DFT-PBEsol run on Ca2AlTaO6 in I4/m finished: computed energy gap = 4.10 eV
HSE06@PBE run on hexagonal lanthanum sesquioxide in P-3m1 finished: computed energy gap = 5.79 eV; vs experiment: band gap 6.0 eV (approximate)
DFT-PBE run on InGaN2 in R3m, (0001) biaxial strain, ε = -3.6% (remark: doubtful: the gap is so narrow that the bands may be crossed or inverted) finished: computed energy gap = 0.05 eV; vs experiment: In0.5Ga0.5N (alloy, wurtzite, P63mc): band gap 1.75 eV (film, 295 K, optical absorption)
HSE06@PBE run on Mg2Zn2STe3 in Pmm2 finished: computed energy gap = 1.94 eV
vdW-DF-cx run on Al2Ga2SbAs3 in Pm finished: computed energy gap = 0.70 eV
rSCAN run on BiGaTe3, nanosheet, lattice parameters set to BiSbTe3 values finished: computed energy gap = 0.21 eV
DFT-PBEsol run on PtPdGeSi in Pmn2_1, uniaxial strain ∥ [001]: -1% finished: computed energy gap = 0.00 eV
DFT-PBEsol run on GdPtHgMg in F-43m, lattice parameters set to GdPtHgCd values finished: computed energy gap = 0.00 eV
DFT-r2SCAN run on HfOs in Pm-3m, (111) biaxial strain, ε = -2% finished: computed energy gap = 0.00 eV
revPBE run on K5NI2 in P4/mmm finished: computed energy gap = 0.00 eV
PBE0@PBE run on Ga4Al2P5As in Pmm2, uniaxial strain ∥ [010]: -0.5% finished: computed energy gap = 2.71 eV
DFT (LDA) run on AlBN2 in Amm2 finished: computed energy gap = 2.32 eV
PBE+D3(BJ) run on Ga2TeSe in P-6m2, (0001) biaxial strain, ε = -3% finished: computed energy gap = 0.49 eV; vs experiment: GaTe0.5Se0.5 (alloy, monoclinic, C2/m): band gap 1.8 eV (nanostructure, photoluminescence)
DFT-HSE06 run on GeSSe, sheet, +1.5% biaxial strain in its plane finished: computed energy gap = 0.91 eV
LAK run on Sr2HfZrO6 in Fm-3m finished: computed energy gap = 4.30 eV
DFT-HSE06 run on AlBSb2 in C2/m finished: computed energy gap = 0.00 eV
PBE0 run on InGa2Sb3 in P3m1 (remark: doubtful: the step to a band edge, which was taken from another method's bands, may not hold here) finished: computed energy gap = 0.65 eV
HSE06@PBE run on Ga3AlN4 in Pm, (001) biaxial strain, ε = -0.75% finished: computed energy gap = 3.79 eV; vs experiment: Ga3AlN4 (alloy, P63mc): band gap 3.95 eV (film, 106 nm, 300 K, spectroscopic ellipsometry)
revPBE run on Zn4SSe2Te in P3m1 finished: computed energy gap = 0.50 eV
DFT-HSE06 run on Cu2InGaO4 in P-3m1, strained +2.25% in shear between [1-100] and [0001] finished: computed energy gap = 1.86 eV
HSE06@PBE run on MgLa2S4 in Fd-3m, external pressure of 3 GPa finished: computed energy gap = 2.50 eV
DFT-r2SCAN run on MgSiO3 (magnesium metasilicate) in R32, uniaxial ε_[1-100] = +2.4%, ε_⊥ = 0 finished: computed energy gap = 5.33 eV; vs experiment: unstrained MgSiO3 (enstatite, Pbca): band gap 8.8 eV (300 K, normal-incidence specular reflectance)
HSE06@PBE run on MgZn3F8 in Immm finished: computed energy gap = 6.63 eV
GW (G0W0 from PBE) run on Al3As2Sb in I-4m2, (001) biaxial strain, ε = +2% finished: computed energy gap = 1.69 eV